Simulation summary

| Compound | Symmetry | Case | Functional | Volume [Å³ per atom] | experiment |
|---|---|---|---|---|---|
| PbRbSbCl6 | P312, No. 149 | at 0.5 GPa | DFT (PBEsol) | 33.5 | - |
| Al7Ir | Cmmm, No. 65 | - | HISS | 15.0 | - |
| GaInBAs3 | Imm2, No. 44 | - | DFT (PBEsol) | 21.0 | - |
| PdZr2Sb3 | P-4m2, No. 115 | +1.5% biaxial strain in the (001) plane | SCAN | 22.5 | - |
| MgInCu3Ag | R3m | - | r²SCAN+SOC | 15.5 | - |
| InTi3 | Pm-3m, No. 221 | - | HSE06 hybrid DFT | 17.9 | - |
| EuSb2O4I | P4/mmm, No. 123 | - | DFT (PBEsol) | 17.2 | - |
| ordered Cd0.25Hg0.75Se0.75Te0.25 | Cm, No. 8 | - | WC | 31.0 | - |
| PdKRbC2 | P3m1, No. 156 | - | DFT (PBEsol) | 24.6 | - |
| Bi2CaBa2 | P-3m1, No. 164 | - | HISS | 43.2 | - |
| tungsten dioxide | C2/c, No. 15 | - | optB88-vdW | 11.2 | WO2 (P21/c): volume = 11.09 Å³/atom (diffraction) |
| GaHf2N | Cm, No. 8 | - | GAM | 15.6 | - |
| Al4Ga3ZnLa2 | P-4m2, No. 115 | - | r2SCAN meta-GGA | 20.3 | - |
| Nb2Ca4O9 | P63/m, No. 176 | - | r²SCAN+D3(BJ) | 13.7 | - |
| AgZn3Pt4La2 | C222, No. 21 | - | r2SCAN meta-GGA | 19.8 | - |
| GaAuS2 | P42/m, No. 84 | - | MACE-MPA-0 (machine-learned potential) | 30.8 | - |
| ZrAg3NaS4 | P-43m, No. 215 | - | DFT (PBEsol) | 24.3 | - |
| H4GeNCl3 | R3, No. 146 | at 0.5 GPa | DFT-LDA | 15.3 | - |
| Ag4SnBi | P4/mmm | - | rMS-RPBEl | 20.7 | - |
| ordered Cs0.5Rb0.5Br | R-3m, No. 166 | at 3 GPa | DFT (PBEsol) | 37.1 | - |
| Sc4SiSeS2 | P2/m, No. 10 | - | PET-OMat-S (machine-learned potential) | 19.2 | - |
| 15R-zinc sulfide | - | +0.8% biaxial strain in the (0001) plane | Stillinger-Weber (force field) | 19.9 | unstrained ZnS (15-layer polytype, R3m): volume = 19.85 Å³/atom (diffraction) |
| α-PbO2-type GeO2 | Pbcn | +0.75% biaxial strain in the (001) plane | LAK | 9.4 | unstrained GeO2 (P42/mnm): volume = 9.22 Å³/atom (diffraction) |
| AgSr2O2Br | R-3m, No. 166 | - | r2SCAN meta-GGA | 23.2 | - |
| Au3SF2 | Immm | +2.4% uniaxial strain along [100] | vdW-DF3-opt1 | 16.9 | - |
| Be2BaSb2 | I4/mmm, No. 139 | - | DFT (PBEsol) | 23.6 | - |
| Zn2BeTe3 | P3m1, No. 156 | at 1 GPa | r2SCAN meta-GGA | 26.1 | - |
| Hf2CN4 | P-3m1, No. 164 | -1% uniaxial strain along [0001] | vdW-DF-cx | 12.2 | - |
| Y3SbTe2 | P-3m1, No. 164 | - | DFT-LDA | 27.6 | - |
| InAu4Lu | Cmmm, No. 65 | - | HSE06 hybrid DFT | 19.3 | - |
| ordered PbSe0.5Te0.5 | Pmm2, No. 25 | - | WC | 31.4 | - |
| bcc molybdenum | - | -0.8% biaxial strain in the (111) plane | DFT (PBEsol) | 15.2 | unstrained Mo (Im-3m): volume = 15.59 Å³/atom (diffraction) |